r2SCAN predicts that C4 N3 Sc5 Ta2 (R-3m, No. 166) has a formation energy per atom of -1.39 eV per atom.

r2SCAN predicts that the (001) surface of U2Mn2C3 (C2/m) has an E_surf of 1.73 J m-2.

r2SCAN gives TmTa4B10 (Cmmm) a logarithmic moment ω_log of the Eliashberg spectral function at the r2SCAN level of 26.1 meV, a clean-limit London penetration depth (r2SCAN) of 41 nm, a coherence length ξ of the defect-free superconductor calculated with the r2SCAN functional of 258 nm, a relative spread of the superconducting gap Δ_k across the Fermi surface in r2SCAN of 60 % and a r2SCAN product λ⟨ω²⟩ of EPC constant and mean square phonon frequency of 1092 meV².

DD-r2SCANH with spin-orbit coupling predicts that Y₂Zr₂O₇ (yttrium zirconate) (P-1, No. 2) has a calculated electronic band gap of 6.79 eV.

r2SCAN+rVV10 gives the (110) surface of HgZn3Te4 (Pmn21) an E_surf of 0.34 J m-2.

r2SCAN gives La2 Mg1 O6 Si1 (R-3, No. 148) a formation energy per atom of -3.44 eV per atom.

r2SCAN predicts that Ca2 Mo2 O12 Rb3 V1 (C2, No. 5) has a volume of 17.2 A^3/atom.

r2SCAN+rVV10 predicts that Br3 Hf2 I1 Mg2 Te4 (P3m1, No. 156) has a volume of 30.1 A^3/atom.

r2SCAN predicts that the (100) surface of Y3ZrO (Pm-3m) has an E_surf of 1.10 J m-2.

r2SCAN+rVV10 predicts that Ba1 Li2 Si1 Te4 (I-42m, No. 121) has a total magnetic moment per atom of 0.00 μ_B/atom.

r2SCAN predicts that Ba1 Bi1 Cs1 (Pnma, No. 62) has an incompressibility of 16 GPa.

r2SCAN gives the (110) surface of RbAu (Fm-3m) an E_surf of 0.19 J m-2.

r2SCAN predicts that Be2 Ge1 O4 (P2₁/c, No. 14) has a shear modulus of 77 GPa and an elastic modulus of 191 GPa.

r2SCAN, with HSE06's ε∞ predicts that Gd3 Ge4 Nd1 O14 (R-3m, No. 166) has a highest zone-centre phonon wavenumber with the longitudinal-optical (LO) correction of 716 cm⁻¹.

r2SCAN+rVV10 gives Hf(CN₂)₂ (hafnium carbodiimide) (C2/c, No. 15) a shear modulus of 16 GPa and an elastic modulus of 42 GPa.

r2SCAN+U gives Mg8Ni3O12 (P3112) a shear modulus of 92 GPa and an elastic modulus of 231 GPa.

HSE06 predicts that La₂O₂Te (lanthanum oxytelluride) (P-3m1, No. 164) has a total magnetic moment per atom of 0.00 μ_B/atom.

r2SCANh gives Mg1 Mo1 O6 Ti1 (P3, No. 143) a total (electronic + ionic) dielectric constant of 24.0.

r2SCANh predicts that PbTa₂O₆ (lead metatantalate) (R-3m, No. 166) has a total magnetic moment per atom of 0.00 μ_B/atom.

r2SCAN gives C6 Ca1 K7 N12 Sc1 (R3m, No. 160) a volume of 16.2 A^3/atom.

r2SCAN predicts that Ba2C3 (I-43d) has a photon-energy span of the optically clear window above the lowest-lying plasmon mode of 0.52 eV, a photon-energy span of the hyperbolic band of 0.00 eV, a CIELAB chroma C*_ab of 44, a CIE L* of 32, an a* (redness/greenness) of 44 and a CIE b* of -2.

r2SCAN predicts that the (211) surface of Ti4Nb3Al (Im-3m) has a workfunction of 3.94 eV.

r2SCAN+rVV10 gives As2 Cd1 Zn2 (100) (P4₂/nmc, No. 137) an E_surf of 0.62 J m-2.

r2SCAN gives Al1 Ga2 P3 (P6₃mc, No. 186) a total magnetic moment per atom of 0.00 μ_B/atom.

r2SCAN+rVV10 predicts that Te1 W1 (10-10) (P6₃/m, No. 176) has an E_surf of 0.18 J m-2.

HSE06 predicts that BiMgCdAlTe2 (Imm2) has a calculated direct band gap of 0.68 eV.

HSE06 predicts that beta-NaFeO2-type zinc germanium nitride (temperature: 300) has a lattice thermal conductivity along the c axis at 300 K (BTE, HSE06) of 68.21 W/(m K).

r2SCAN gives Hf1 K1 Te2 (R-3m, No. 166) an incompressibility of 39 GPa.

HSE06 predicts that Al1 O8 Te2 V1 (P2₁/c, No. 14) has a calculated electronic band gap of 3.99 eV. In the lab, it shows a band gap of 2.9 eV (UV-vis diffuse reflectance).

r2SCAN+U predicts that MoO3 (C2) has a total magnetic moment per atom of 0.00 μ_B/atom.

r2SCAN predicts that La2O2(O2) (C2/m) has a total magnetic moment per atom of 0.00 μ_B/atom.

r2SCAN predicts that Ga1 S3 Sc1 (Cc, No. 9) has a shear modulus of 14 GPa and an elastic modulus of 36 GPa.